Simulation summary

Bi₂Te₃ (P2₁/m) by hybrid DFT (HSE06) → lowest optical phonon frequency at Γ (imaginary shown as negative) 33.97 cm^-1
GaInZnS₃Te (P1) by WC → formation energy from the elements -0.6 eV per atom
GaFe₃Si₂ (P6/mmm) by DFT (LDA) → magnetization M 0.0 μB per atom
Sn₃SiGe₄ (Cm), at 1 GPa by hybrid DFT (HSE06) → calculated energy gap 0.0 eV
CuPd₃Ca₂ (R-3m) by r2SCAN+SOC → average volume per atom 18 Å^3/atom
Au₂CuY (P4/mmm) by hybrid DFT (HSE06) → lowest optical phonon frequency at Γ (imaginary shown as negative) 23.14 cm^-1
S (C2/m) by rev-vdW-DF2 → calculated energy gap 0.6 eV; vs experiment: S (Fddd): band gap = 2.65 eV (direct)
ZrCaN₂ (R-3m), at 12 GPa by SevenNet-0 (machine-learned potential) → average volume per atom 13 Å^3/atom
Ga₂In₃As₅ (R3m) by hybrid DFT (HSE06) → calculated energy gap 0.4 eV
SnS₂ (R-3m), +4.5% uniaxial strain along [1-100], other dimensions held by r2SCAN+D3(BJ) (remark: without LO-TO splitting) → ω_max(Γ) 347 cm^-1; vs experiment: unstrained SnS2 (P-3m1): highest zone-centre phonon = 339 cm⁻¹ (single crystal, room-temperature far-infrared reflectivity)
ZrGeS₂Se₂ (P-3m1) by rVV10 → G_VRH 17.99 GPa, E_Hill 46.28 GPa, stiffness matrix element C11 111.6 GPa, stiffness matrix element C12 35.41 GPa, stiffness matrix element C13 11.24 GPa, stiffness matrix element C33 38.49 GPa
Ga₃CuAs₂Se₂ (P-4m2) by r2SCAN+D4 → average volume per atom 22 Å^3/atom